BiSbSe3 (R3m), pressurized to 8 GPa / MACE-MPA-0 (machine-learned potential) / V/N 24.1 Å^3/atom
Pt2CuPb intermetallic (Fm-3m) / PET-MAD-S 1.6 (machine-learned potential) (remark: without LO-TO splitting) / maximum zone-center phonon frequency (no LO-TO splitting) 131 1/cm
CuSnO2 (copper tin oxide) (P4/nmm) / PBE+D3(BJ) / density of electronic states g(E) within roughly 0.2 eV on either side of the Fermi level 0.390 states/eV per atom
Pb2SnTiO6 (lead tin titanium oxide) (Pmm2) / PBE / computed electronic band gap 1.89 eV
GeSi7 (Pm) / r2SCAN / lattice parameter along the a axis 6.363 Å / length of lattice vector b 3.849 Å / unit-cell edge length c 6.661 Å / calculated density 2.740 g/cm3 / average nearest-neighbour interatomic distance 2.355 Å / interaxial angle β in the conventional cell 90.00 °
InGa5Sc2N8 (P-42m), on the lattice of InGa5Al2N8 / HSE06 / computed minimum direct band gap 3.748 eV
GeSi3 (P-6m2), +1.5% (11-20) biaxial strain, out-of-plane dimension fixed / PBEsol (remark: without LO-TO splitting) / maximum zone-center phonon frequency (no LO-TO splitting) 479 1/cm [experiment: Si0.75Ge0.25 (diamond-type random alloy, Fd-3m): highest zone-centre phonon = 502 cm⁻¹ (film, 300 K, Raman scattering)]
Sc2AlBN4 (Pm) / LDA (remark: doubtful: the gap is so narrow that the bands may be inverted) / electron band mass 0.62 m_e